Computed values

Ta substituting for Nb (15-fold site) in Nb5AlSn2 in C2/c (1 in 20) was studied in HISS (remark: doubtful: the cells may differ in a second way, such as a distortion that only some of them made, so their differences needn't come from the stated change), where its average DOS within approximately ±0.4 eV of the Fermi level equals 0.399 states/eV per atom. Within MS-B86bl, chlorine replacing oxygen (5-fold site) in Cu₃SmBa₂O₆ in P4/mmm, #123 (1 in 24) (remark: doubtful: the cells may be in different spin or electronic states, so their differences needn't come from the stated change) is found to have an average DOS within approximately ±0.4 eV of the Fermi level of 0.374 states/eV per atom, a near-E_F spin polarization of 64.07 % and a total spin moment per cell of 19.86 μ_B. Aluminum replacing zinc in ZnRb₂AsH in P2₁/m, #11 (1 in 6) was studied in MACE-MPA-0 (machine-learned potential), where its substitution energy E_sub equals 0.25 eV. Si₈C₇Ge in Amm2, #38 was studied in BEEF-vdW, where its calculated electronic gap between occupied and empty levels equals 0.059 eV. Oxygen replacing fluorine in KBrF₄ (potassium tetrafluoridobromate(III)) in I4/mcm, #140 (1 in 16) was studied in SCAN+rVV10, where its total spin moment per cell equals 1 μ_B and its maximum local spin moment equals 0.440 μ_B. The (110) facet of In₃Se₄ in C2/m, #12 (11.4 Å film) was studied in r2SCAN-L, where its average DOS within approximately ±0.2 eV of the Fermi level equals 0.248 states/eV per atom. A neutral chlorine vacancy in PbCs₂Cl₂At₂ in I4/mmm, #139 (35-atom cell) was studied in r2SCAN+rVV10, where its total spin moment per cell equals 1 μ_B and its maximum local spin moment equals 0.143 μ_B. Within HSE06 hybrid DFT, a neutral N vacancy (next to 3 Hf and 3 Sc) in Sc2InHf2N5 in C2/m (30-atom cell, from the pure elements) (remark: doubtful: it includes the strain energy of another functional's geometry) is found to have a defect formation enthalpy ΔH_f of 4.36 eV. The (010) surface of Ta2NbP in Cmcm (9.6 Å film) was studied in mBEEF, where its average DOS within approximately ±0.2 eV of the Fermi level equals 0.788 states/eV per atom. A neutral Mg vacancy (site 2 of 3) in Mg5Pd in P4/mmm (24-atom cell) was studied in r2SCAN meta-GGA, where its average DOS within approximately ±0.4 eV of the Fermi level equals 0.351 states/eV per atom. CuUAs₂ in P4/nmm, #129 was studied in r2SCAN meta-GGA, where its net spin moment equals 0.58 μB/atom. When CuUAs2 (P4/nmm) is measured, the saturation moment per atom is 0.3175 μB (single crystal, magnetisation). Within HSEsol, the (11-20) facet of Ga₄InN₂As₃ in R3m, #160 (7.4 Å film) (remark: doubtful: it includes the strain energy of another functional's geometry) is found to have a surface energy σ of -0.03 J m-2. Within LDA+U, a slab cut parallel to the (11-20) plane of GaVO₂ (about 8 Å thick (on the ordered crystal's own axes), with In for the outermost Ga) (remark: doubtful) is found to have a near-E_F spin polarization of -37.16 % and a maximum local spin moment of 1.538 μ_B. Y8P4Te3Se in Imm2 was studied in DFT (PBEsol), where its V/N equals 24.4 Å^3/atom. Within HSE06 hybrid DFT, the (110) facet of Zn₄Pt₅W in P4/mmm, #123 (5.9 Å film) (remark: doubtful: it includes the strain energy of another functional's geometry) is found to have a surface energy σ of 1.99 J m-2. Within r2SCAN meta-GGA, the (110) facet of ZnCaBaAs₂ in Cmc2₁, #36 (4.2 Å film) (remark: doubtful: it includes the strain energy of another functional's geometry) is found to have a surface energy σ of 0.69 J m-2.